| formula | space group | case | theory | remark | result | lab value |
|---|---|---|---|---|---|---|
| Li<sub>2</sub>MgZrSe<sub>4</sub> | P2/m | - | HLE16 | doubtful | effective mass of electrons 0.64 m_0 | - |
| B1 zinc oxide | - | uniaxial [001] strain of +0.75% | mBJ | - | computed E<sub>g</sub>^dir 4.310 eV | unstrained ZnO (P63mc): band gap 3.4 eV (0 K) |
| BaCuP | I4<sub>1</sub>md | - | HISS+SOC | - | computed E<sub>g</sub>^dir 1.220 eV | - |
| AgSc<sub>2</sub>Au | Fm-3m | constrained to the MgSc<sub>2</sub>Au lattice | PBEsol | doubtful | λ<sub>e</sub>-ph 0.910; electron mean free path (EMFP) at 300 K 2.267 nm | - |
| Zr<sub>3</sub>SnSe<sub>8</sub> | R-3m | - | r2SCAN+D3(BJ) | - | density of states within about 0.4 eV of the Fermi energy 0.176 states/eV per atom; Γ-point frequency of the computational cell's topmost phonon branch 256.6 1/cm; excess enthalpy over a mechanical mixture of R-3m SnSe<sub>2</sub> and R-3m ZrSe<sub>2</sub> 43.95 meV/atom | - |
| Ca<sub>4</sub>PoTe<sub>3</sub> | Pm-3m | - | PBEsol | - | V/N 31.8 Å³ per atom | - |
| MgZn<sub>5</sub>CdO<sub>7</sub> | Cm | - | DD-r2SCANH | - | computed E<sub>g</sub>^dir 2.659 eV | - |
| Cu2HfTe3 | P21/m | - | PET-OMat-S (machine-learned potential) | - | V/N 25.5 Å³ per atom | Cu2HfTe3 (C2/m): volume 24.42 Å³/atom (diffraction) |
| MgNiO<sub>2</sub> | P4/mmm | - | HSE06 | - | formation energy per atom -2.13 eV per atom | - |
| Mg<sub>2</sub>Pb<sub>2</sub>SnS<sub>5</sub> | R3m | uniaxial [0001] strain of +2.4% | vdW-DF-C09 | - | energy relative to the unstrained structure 2.924 meV/atom; uniaxial tensile stress (negative in compression) 1.767 GPa | - |
| Fe<sub>3</sub>Sn<sub>2</sub>Pb | P-6m2 | - | HSE06 | - | formation energy per atom 0.09 eV per atom | - |
| Y<sub>6</sub>AlGaCN | F-43m | - | WC | - | density of states within about 0.4 eV of the Fermi energy 0.321 states/eV per atom | - |
| MgAu<sub>2</sub>Al | P4/mmm | - | PET-OMat-S (machine-learned potential) | - | formation energy per atom -0.49 eV per atom | - |
| Sc<sub>3</sub>InGa<sub>2</sub>N<sub>6</sub> | P3m1 | - | r2SCAN | - | calculated density 5.992 g/cm3; mean nearest-neighbor separation 2.204 angstrom; lattice parameter a 3.145 angstrom; c-axis lattice parameter 15.31 angstrom; average nearest-neighbor distance at the 6-coordinate Ga site 2.169 angstrom | - |
| CaPdSn | P4/nmm | - | PBEsol | - | elastic stiffness constant C<sub>33</sub> 99.03 GPa; elastic stiffness constant C<sub>44</sub> 13.17 GPa; ν (Hill average) 0.340; polycrystalline longitudinal sound velocity 3.665 km s⁻¹; transverse sound velocity v<sub>t</sub> of the polycrystalline aggregate 1.804 km s⁻¹; Debye temperature derived from elastic moduli 209.7 K | - |
| PbCdSSe | P6<sub>3</sub>mc | constrained to the HgCdSSe lattice | AM05 | - | computed E<sub>g</sub>^dir 1.350 eV | - |
| Zr2Ir3In2 | R-3m | - | SevenNet-l3i5 (machine-learned potential) | - | V/N 19.7 Å³ per atom | - |
| RbAg<sub>2</sub>AuS<sub>2</sub> | C2/m | +1.6% biaxial strain parallel to (010) | r2SCAN+rVV10 | - | computed E<sub>g</sub>^dir 2.322 eV | - |
| Rb<sub>2</sub>AgAlI<sub>6</sub> | Fm-3m | - | HISS | - | computed bandgap energy 1.19 eV | - |
| Sc<sub>5</sub>Ga<sub>3</sub>N<sub>8</sub> | Pmmm | - | PBEsol | - | effective mass of electrons 0.24 m_0 | - |
| Fr4Br3I | Cmmm | - | r2SCAN | - | effective mass of electrons 0.34 m_0 | - |
| Au<sub>2</sub>AgZn | P4/mmm | at a pressure of 4 GPa | MS-B86bl | - | density of states within about 0.2 eV of the Fermi energy 0.265 states/eV per atom; ⟨v<sub>F</sub>⟩ 11.97 10⁵ m/s | - |
| AgCu<sub>2</sub> | P6<sub>3</sub>/mmc | - | optB88-vdW | - | V/N 14.1 Å³ per atom | - |
| Au<sub>2</sub>Ag<sub>8</sub>InSb | C2/m | - | PET-MAD-S 1.6 (machine-learned potential) | - | V/N 18.6 Å³ per atom | - |